DFT results

When LiGaS2 (R3m) is calculated with PBEsol, the calculated band gap is 0.73 eV. In the lab, LiGaS2 (orthorhombic Pna21) shows a band gap of 4.15 eV (single crystal, optical absorption).
When NbYPb2O6 (Fm-3m) is calculated with SCAN, the calculated band gap is 2.57 eV.
We ran r2SCAN on Hf2TaNbN4 (P-6m2) (P-6m2 order with 40% unlike pairs) and found that its calculated band gap is 0.00 eV.
We ran B3LYP on NaAuTe (P63/mmc) (+1% uniaxial strain along [0001]) and found that its calculated band gap is 0.58 eV.
When a 2D sheet of MoW2Se6 (using the W2MoS6 cell parameters) is calculated with LDA, the calculated band gap is 1.39 eV.
We ran HSE06@PBE on ordered Ba0.5Sr0.5HfO3 (P4/mmm) and found that its calculated band gap is 5.44 eV.
We ran r2SCAN on rhombohedral GaLaO3 ((0001)-plane biaxial strain: +1.5%, cell clamped out of plane) and found that its calculated band gap is 4.10 eV. When unstrained GaLaO3 (orthorhombic perovskite, Pnma) is measured, the band gap is 4.4 eV.
When β-SnF2 (ε = +2% along [100], all other strain components zero) is calculated with rev-vdW-DF2, the calculated band gap is 3.37 eV.
We ran HSE06@PBE on GaAs (R-3m) and found that its calculated band gap is 0.75 eV. Experiment gives GaAs (phase not stated) a band gap of 1.43 eV (near room temperature).
When ordered LiTa0.5Nb0.5O3 (R-3) is calculated with PBE+U, the calculated band gap is 2.89 eV.
When CoSi2 (Fm-3m) (on the lattice of RuSi2) is calculated with PBEsol, the calculated band gap is 0.00 eV.
We ran rev-vdW-DF2 on MoVTe2Se2 (P3m1) (+1.5% biaxial strain in the (0001) plane, other dimensions held) and found that its calculated band gap is 0.00 eV.
We ran PBEsol on InTiN2 (C2/m) (ε = +1% along [010], all other strain components zero) and found that its calculated band gap is 0.00 eV.
We ran GW (G0W0 from PBE) on SnZrS3Se (P3m1) (+1.5% (0001) biaxial strain) and found that its calculated band gap is 1.34 eV.
When beta-SiC (+0.5% (111) biaxial strain) is calculated with r2SCAN, the calculated band gap is 1.69 eV. Experiment gives unstrained SiC (β (cubic, diamond-type), F-43m) a band gap of 2.2 eV.
We ran HSE06@PBE on LiNbO3-type TaLiO3 (uniaxially strained by +0.8% along [0001]) and found that its calculated band gap is 5.69 eV. In the lab, unstrained TaLiO3 (R3c) shows a band gap of 4.7 eV.
We ran r2SCAN+SOC on Ti3VSi3Ge (Pm) and found that its calculated band gap is 0.00 eV.
We ran HSE06 on a 2D sheet of MnBr2 and found that its calculated band gap is 4.18 eV.
We ran PBE on ordered Hf0.5Zr0.5O2 (I-4m2) and found that its calculated band gap is 4.07 eV.
We ran HSE06@PBE on ordered Ge1.5Si1.5N4 (R3) (-2.4% (0001) biaxial strain) and found that its calculated band gap is 4.68 eV.
We ran PBEsol on SnSi5 (Imm2) (at 2 gigapascals) and found that its calculated band gap is 0.18 eV.
We ran GW (G0W0 from PBEsol) on TiSiO4 (Cmmm) and found that its calculated band gap is 2.94 eV.
We ran GW (G0W0 from PBE) on SnZnO2 (P4mm) and found that its calculated band gap is 2.21 eV.
We ran HSE06@PBE on SiSe2 (Ibam) (-1.5% biaxial strain in the (100) plane) and found that its calculated band gap is 2.33 eV. Experiment gives unstrained SiSe2 (phase not stated) a band gap of 2.4 eV.
We ran PBE on cristobalite-type BAsO4 (I-4) (+2% uniaxial strain along [110]) and found that its calculated band gap is 4.25 eV.
We ran PW91 on NiMnCl4 (Cmmm) (remark: doubtful: the gap is so narrow that the bands may be crossed or inverted) and found that its calculated band gap is 0.12 eV.
We ran PBE0 on orthorhombic HgO and found that its calculated band gap is 2.98 eV. Experiment gives it a band gap of 2.2 eV.
We ran WC on 2H delafossite GaCuO2 (-1% (0001) biaxial strain) and found that its calculated band gap is 0.94 eV. In experiments on unstrained GaCuO2 (phase not stated), the optical gap is 3.6 eV (direct absorption edge, at F and L points).
We ran PBE on Mo3TiC4 (C2/m) (+0.5% (001) biaxial strain) and found that its calculated band gap is 0.00 eV.
When antifluorite Li2Te (Fm-3m) (at 4 gigapascals) is calculated with PBEsol, the calculated band gap is 2.16 eV.
When B3SbP4 (P-4m2) (on the lattice of B3AlP4) is calculated with PBE, the calculated band gap is 0.00 eV.
We ran r2SCAN on NiO (F-43m) and found that its calculated band gap is 0.00 eV. In experiments on NiO (phase not stated), the band gap is 3.7 eV (from high-temperature measurements, conductivity and photoconductivity).